Calculated properties

orthorhombic Ga₃AlP₃Sb (space group #25) by GFN1-xTB (tight binding) -> mean atomic volume 23.4 Å3/atom
La2ScAlS6 (space group P4/mmm) by SevenNet-l3i5+D3(BJ) (machine-learned potential) -> mean atomic volume 21.2 Å3/atom
rhombohedral Nb₂Ge₃C₅ (space group #160), on the lattice of Nb2Si3C5 by revPBE -> density of states within about 0.2 eV of the Fermi energy 0.363 states/eV per atom
tetragonal LaScAl₂O₆ (space group #121) by MACE-MPA-0 (machine-learned potential) -> lowest q = 0 optical phonon frequency ν_opt (minus sign if imaginary) -223.8 cm⁻¹
trigonal Mg₂ZnO₃ (space group #156) by PET-OMat-S (machine-learned potential) -> mean atomic volume 12.3 Å3/atom
WBC (space group P-6m2) by r2SCAN meta-GGA -> mean atomic volume 9.2 Å3/atom
hexagonal Ta₂Al₃C₄ (space group #194), +1% biaxial strain in the (11-20) plane by r2SCAN meta-GGA -> density of states within about 0.4 eV of the Fermi energy 0.133 states/eV per atom, total energy per atom referenced to zero strain 3.010 meV atom⁻¹, mean in-plane normal stress in the tension-positive convention 4.292 GPa
tetragonal Na₄IrO₄ (space group #87) by DFT (PBE) (remark: without LO-TO splitting) -> maximum zone-center phonon frequency (no LO-TO splitting) 684 cm⁻¹
monoclinic CdHgZn₃Te₅ (space group #9) by Stillinger-Weber (force field) -> mean atomic volume 30.4 Å3/atom
cubic Pt (space group #225) by AM05 -> density of states within about 0.2 eV of the Fermi energy 1.772 states/eV per atom, mean carrier speed at the Fermi energy 4.339 10⁵ m/s, GH 69.38 GPa, Young's modulus (Voigt–Reuss–Hill average) 192.9 GPa, C11 363.9 GPa, C12 256.2 GPa [observed: shear modulus 64 GPa (fcc), Young's modulus 168 GPa (isotropic), C11 346.7 GPa (cubic, single crystal), C12 250.7 GPa (cubic, single crystal)]
monoclinic GeSiO₄ (space group #14), +1.2% biaxial strain in the (010) plane by DFT (PBE) -> average electron effective mass 0.32 m0
monoclinic Ag₂HgSiO₄ (space group #7), +0.8% uniaxial strain along [010] by SevenNet-l3i5 (machine-learned potential) -> mean atomic volume 15.1 Å3/atom
Os2FeSn (space group Fm-3m) by DFT (PBEsol) -> bulk modulus B0 247 GPa
tetragonal Ni₆GaAl (space group #123), at 4.5 GPa by WC -> density of states within about 0.2 eV of the Fermi energy 0.926 states/eV per atom, spin polarisation in the vicinity of the Fermi level -31.61 %, highest spin moment of any atom 0.224 μ_B
hexagonal Mo₂SSe₃ (space group #187) by PBE+D3(BJ) -> mean atomic volume 19.1 Å3/atom
hexagonal AgAuY₂O₄ (space group #187) by DFT (PBEsol) (remark: without LO-TO splitting) -> maximum zone-center phonon frequency (no LO-TO splitting) 668 cm⁻¹
monoclinic ZrO₂ (space group #14) by DFT (PBE) (remark: doubtful: it includes the strain energy of another functional's geometry) -> formation enthalpy -3.42 eV per atom [observed: formation enthalpy -258.1 kcal/mol (monoclinic)]
orthorhombic BaPbTi₂O₆ (space group #25) by DFT (PBEsol) -> mean atomic volume 12.6 Å3/atom
monoclinic Ge₂SiN₄ (space group #9), +1.5% biaxial strain in the (001) plane by PBE0@PBE -> theoretical energy band gap 4.49 eV
orthorhombic CuZnTlSb₂ (space group #47) by DFT (PBEsol) -> theoretical energy band gap 0.00 eV
HgI (space group P63mc) by DFT-LDA (remark: doubtful: it relaxed to a cell whose proportions differ from the given one's by over 8%) -> mean atomic volume 32.5 Å3/atom [observed: HgI (I4/mmm): volume 34.92 Å³/atom (150 K, diffraction)]
orthorhombic In₂PSb (space group #31) by PET-MAD-S 1.6 (machine-learned potential) (remark: without LO-TO splitting) -> maximum zone-center phonon frequency (no LO-TO splitting) 308 cm⁻¹
cubic CSiO₄ (space group #216) by DFT (PBEsol) -> GH 67.98 GPa, Young's modulus (Voigt–Reuss–Hill average) 181.7 GPa, C11 239.2 GPa, C12 158.4 GPa, C44 96.30 GPa
rhombohedral TiSn₃Te₈ (space group #166) by LAK (remark: doubtful: it includes the strain energy of another functional's geometry) -> formation enthalpy -0.15 eV per atom
rhombohedral GeSb₂Te₄ (space group #166) by r2SCAN meta-GGA (remark: doubtful) -> density of states within about 0.2 eV of the Fermi energy 0.308 states/eV per atom
rhombohedral TiTaCSi (space group #160) by MACE-MPA-0 (machine-learned potential) -> formation enthalpy -0.61 eV per atom
trigonal SnGeSi (space group #156), -2% uniaxial strain along [11-20] by GFN1-xTB (tight binding) -> mean atomic volume 26.0 Å3/atom
rhombohedral NaV₄Fe₃O₁₂ (space group #148) by PBE+U -> net magnetic moment μ 0.75 μB/atom
monoclinic Zr₄Mo₅Fe₃ (space group #12) by DFT (PBE) -> shortest bond length from Fe to its first coordination sphere 2.552 Å, distance from iron to the furthest atom in its first coordination sphere 2.639 Å
SnGeSSe, two-dimensional (2D) nanosheet, -1% uniaxial strain along a shortest lattice vector by DFT (PBEsol) -> reciprocal of the direction-averaged inverse hole effective mass 0.206 m0, total energy per atom referenced to zero strain 0.443 meV atom⁻¹, 2D uniaxial stress σ (positive in tension) -0.632 N/m
hexagonal AlB₂N₂P (space group #187) by PBE+D3(BJ) (remark: doubtful) -> formation enthalpy -0.14 eV per atom
AlGaF6 (space group R-3) by DFT (PBE) -> static dielectric constant ε0 5.8